DFT results

crystal; space group; case; observed; method; volume [Å³/atom]
Pr2FeB2; Pnma; -; -; DFT (PBE); 18.9
Nb2Se8I; I422, no. 97; -; -; DFT (PBE); 28.3
Cu3Se2Te; P3m1, no. 156; -; -; DFT (PBEsol); 20.3
Cu2MgHfSe4; P-3m1; -; -; DFT (PBEsol); 23.0
Mg6CuSb; Amm2, no. 38; -; -; r2SCAN meta-GGA; 21.3
GeSiO4; P321, no. 150; -1% uniaxial deformation along [0001]; -; PET-MAD-S 1.6+D3(BJ) (machine-learned potential); 16.3
LaYTi2O6; P4/mmm; -; -; MACE-MPA-0 (machine-learned potential); 12.1
sulvanite-type copper niobium sulfide; P-43m, no. 215; -; volume 20.80 Å³/atom (294 K, diffraction); MACE-MPA-0 (machine-learned potential); 21.4
PbRuN2; R3m, no. 160; -; -; rev-vdW-DF2; 15.8
ZrWO5; I4mm, no. 107; at 6 GPa; -; DFT-LDA; 18.3
NbW6; C2/m, no. 12; biaxial ε∥ = +2%, (001) plane; -; DFT (PBE); 16.8
V2Se5; I4/mmm, no. 139; at 6 GPa; -; PET-MAD-S 1.6 (machine-learned potential); 21.5
Sn2GeSi; P-4m2, no. 115; at 1.5 GPa; -; PET-MAD-S 1.6 (machine-learned potential); 27.4
AlB2P2N; P3m1, no. 156; -; -; DFT (PBE); 11.3
TiGeO4; P21/c, no. 14; -; -; DFT (PBE); 10.2
ZrSSe; P-3m1, no. 164; -; -; PBE+D3(BJ); 23.0
3R-niobium disulphide; -; -; -; DFT-LDA; 18.1
niobium metal; -; at 8 GPa; Nb (Im-3m) at ambient pressure: volume 17.98 Å³/atom (diffraction); GFN1-xTB (tight binding); 17.9
K2NaCl3; I4/mmm, no. 139; -; -; vdW-DF-cx; 28.8
Pd; Fm-3m; -; volume 14.71 Å³/atom (diffraction); PET-MAD-S 1.6 (machine-learned potential); 14.9
PbHg6S7; R3m, no. 160; -; -; PET-OMat-S (machine-learned potential); 28.2
TaNbN2; Pmm2, no. 25; -; -; DFT (PBE); 10.9
Ni2Cu5; C2/m, no. 12; -; -; CHGNet 0.3.0 (machine-learned potential); 11.4
Y4Sb2Te3; P-43m, no. 215; at 8 GPa; -; PET-OMat-S (machine-learned potential); 33.7
Cu3NbSe3S; R3m, no. 160; biaxial ε∥ = -1%, (11-20) plane; -; r2SCAN meta-GGA; 21.9
YSc6InN8; Cmmm, no. 65; biaxial ε∥ = +4.5%, (001) plane; -; vdW-DF-cx; 12.7
tin(IV) selenide; I-42d, no. 122; -; SnSe2 (P-3m1): volume 25.73 Å³/atom (diffraction); DFT (PBE); 34.3
enargite Cu3AsS4; -; biaxial ε∥ = +0.5%, (001) plane; unstrained Cu3AsS4 (Pmn21): volume 18.27 Å³/atom (diffraction); PET-OMat-S (machine-learned potential); 18.7
InScN2; P3m1; at 6 GPa; -; PET-OMat-S (machine-learned potential); 14.6
TaNbRu2; P4mm, no. 99; biaxial ε∥ = +3%, (110) plane; -; r2SCAN meta-GGA; 16.3
Ta2NbVO10; Amm2, no. 38; -; -; PET-MAD-S 1.6 (machine-learned potential); 16.3
SnSi2O6; C2, no. 5; -; -; MACE-MPA-0 (machine-learned potential); 14.9